{"compound": "monoclinic Mo4Se3Te5", "space_group": "Pm", "system": "(001) in-plane biaxial strain of -3%", "method": "rev-vdW-DF2", "calculated electronic band gap [eV]": 0.55}
{"compound": "2H-WSe2", "space_group": "P63/mmc", "method": "B3PW91", "calculated electronic band gap [eV]": 1.79, "lab value": "band gap 1.2 eV (n-type)"}
{"compound": "rhombohedral Ti4WC5", "space_group": "R-3m", "system": "-1% [0001] uniaxial strain", "method": "PBE", "calculated electronic band gap [eV]": 0.00}
{"compound": "monoclinic Hf3ZrSe5Te3", "space_group": "Pm", "system": "-4.5% (001) biaxial strain, out-of-plane dimension fixed", "method": "PBE", "calculated electronic band gap [eV]": 0.00}
{"compound": "In2Sb2SeTe5", "system": "sheet", "method": "PBEsol", "calculated electronic band gap [eV]": 0.00}
{"compound": "rhombohedral Sc4Al3N7", "space_group": "R-3m", "method": "HSE06", "calculated electronic band gap [eV]": 1.58}
{"compound": "spinel CdIn2Se4", "method": "revPBE", "remark": "doubtful: the gap is so narrow that the bands may be crossed or inverted", "calculated electronic band gap [eV]": 0.13, "lab value": "CdIn2Se4 (P-42m): band gap 1.55 eV (photocurrent spectral response in a photoelectrochemical cell)"}
{"compound": "monoclinic SbPO5", "space_group": "C2/c", "system": "under +2.4% shear between [010] and [100]", "method": "optB88-vdW", "calculated electronic band gap [eV]": 2.99}
{"compound": "trigonal Zn2SSe", "space_group": "P3m1", "method": "HSE06@PBE", "calculated electronic band gap [eV]": 2.50}
{"compound": "AlB3N4", "space_group": "P-6m2", "method": "r2SCAN+D3(BJ)", "calculated electronic band gap [eV]": 3.01}
{"compound": "monoclinic HfSi2Ge3", "space_group": "Cm", "method": "HSEsol", "calculated electronic band gap [eV]": 0.00}
{"compound": "Bi3ScSe3Te3", "system": "2D sheet", "method": "HSE06", "calculated electronic band gap [eV]": 1.22}
{"compound": "MgSnZn2O4", "space_group": "C2/m", "system": "at 8 GPa", "method": "r²SCAN", "calculated electronic band gap [eV]": 0.70}
{"compound": "tetragonal PbZrO3", "space_group": "P4mm", "system": "(001) in-plane biaxial strain of -0.75%", "method": "HSE06@PBE", "calculated electronic band gap [eV]": 3.21}
{"compound": "ZrS2", "system": "sheet, +1% biaxial strain in its plane", "method": "HSE06@PBE", "calculated electronic band gap [eV]": 2.33}
{"compound": "hexagonal ZnO", "space_group": "P63mc", "method": "GLLB-SC", "calculated electronic band gap [eV]": 2.18, "lab value": "ZnO (wurtzite, P63mc): band gap 3.37 eV"}
{"compound": "tetragonal TaVN2", "space_group": "P4/mmm", "system": "with the lattice vectors of TaNbN2", "method": "LDA", "calculated electronic band gap [eV]": 0.00}
{"compound": "cubic Al4Sb3P", "space_group": "P-43m", "system": "+3% [111] uniaxial strain", "method": "HSE06@PBE", "calculated electronic band gap [eV]": 1.27}
{"compound": "orthorhombic SrAg2ZrSe4", "space_group": "Cmm2", "method": "HSE06", "calculated electronic band gap [eV]": 1.84}
{"compound": "CdSiCS", "space_group": "P3m1", "system": "-1.5% uniaxial strain along [0001]", "method": "HSE06", "calculated electronic band gap [eV]": 1.73}
{"compound": "rhombohedral HgZnSSe", "space_group": "R3m", "method": "HSE06@PBE", "calculated electronic band gap [eV]": 1.21}
{"compound": "CuPt-ordered GaAlAs2", "system": "under uniaxial strain of -4.5% in the [0001] direction, other dimensions fixed", "method": "HSE06@PBE", "calculated electronic band gap [eV]": 1.30}
{"compound": "Al6P5As", "space_group": "P3m1", "system": "at 1 GPa", "method": "rSCAN", "calculated electronic band gap [eV]": 1.58}
{"compound": "tetragonal LiAgSnSb2", "space_group": "P-4m2", "method": "SCAN", "calculated electronic band gap [eV]": 0.00}